Within an optimally tuned hybrid with spin-orbit coupling, orthorhombic barium bismuth indium selenide (Ba₂BiInSe₅) [Cmc2₁] (r2SCAN+rVV10 optimized structure) is found to have a calculated bandgap energy of 1.90 eV. When Ba2BiInSe5 (Cmc21) is measured, the optical gap is 1.4 eV (powder, 298 K, diffuse reflectance). monoclinic As1 Na1 S2 [P2₁/c] (geometry optimized with r2SCAN) was studied in DD-RSH-CAM with spin-orbit coupling, where its calculated bandgap energy equals 2.55 eV. Measurements on it find a band gap of 2.23 eV. Tl2TeI6 [P21/c] (on the r2SCAN+rVV10 structure) was studied in TASK, where its calculated bandgap energy equals 2.13 eV. Measurements on it find an optical gap of 1.47 eV (optical). PrScO3 [Pnma] was studied in LDA (remark: 4f levels left out), where its calculated bandgap energy equals 4.33 eV. In experiments on PrScO3 (Pnma), the band gap is 4.74 eV. manganese(II) aluminate spinel [Fd-3m] was studied in r2SCAN0, where its calculated bandgap energy equals 5.95 eV. orthorhombic cesium gadolinium mercury selenide (CsGdHgSe₃) [Cmcm] was studied in GGA-PBEsol, where its calculated bandgap energy equals 1.39 eV. Experiment gives CsGdHgSe3 (Cmcm) a band gap of 2.53 eV (orthorhombic, single crystal, (001) face). tetragonal CsPb₂Br₅ (r2SCAN+rVV10 optimized structure) was studied in G0W0 from r2SCAN, plus r2SCAN's shift by spin-orbit coupling, where its calculated bandgap energy equals 4.21 eV. Measurements on it find an optical gap of 3.4 eV (tetragonal layered, single crystal, UV-vis absorption). cubic thallium vanadium sulfide (Tl₃VS₄) [I-43m] (r2SCAN+rVV10 optimized structure) was studied in an optimally tuned hybrid with spin-orbit coupling, where its calculated bandgap energy equals 2.67 eV. Experiment gives it an optical gap of 1.8 eV (optical transmittance edge). xenotime ytterbium(III) phosphate was studied in HSEsol, where its calculated bandgap energy equals 4.67 eV. Within G0W0 from r2SCAN, bixbyite diindium trioxide (geometry optimized with r2SCAN) is found to have a calculated bandgap energy of 2.86 eV. When In2O3 (Ia-3) is measured, the band gap is 2.9 eV (cubic bixbyite, indirect). Within DD-r2SCANH, monoclinic Na1 P2 S6 Sm1 [P2₁/c] (geometry optimized with r2SCAN) (remark: 4f levels left out) is found to have a calculated bandgap energy of 4.36 eV. Within r2SCAN0, gamma-CsPbI3 [Pnma] (on the r2SCAN+rVV10 structure) is found to have a calculated bandgap energy of 3.15 eV. Within HSEsol, orthorhombic strontium indium oxide (SrIn₂O₄) [Pnma] is found to have a calculated bandgap energy of 3.60 eV. As measured, it has a band gap of 3.6 eV (tunnel structure). BaCu2GeS4 [P3121] (on the r2SCAN structure) was studied in r2SCANh, where its calculated bandgap energy equals 2.18 eV. Measurements on it find a band gap of 2.47 eV (powder). orthorhombic indium orthovanadate was studied in r²SCAN, where its calculated bandgap energy equals 3.60 eV. Within r2SCANh, trirutile-type magnesium ditantalate is found to have a calculated bandgap energy of 4.26 eV. Experiment gives it an optical gap of 4.28 eV (at an unstated temperature, from the absorption edge in transmission, on a single crystal).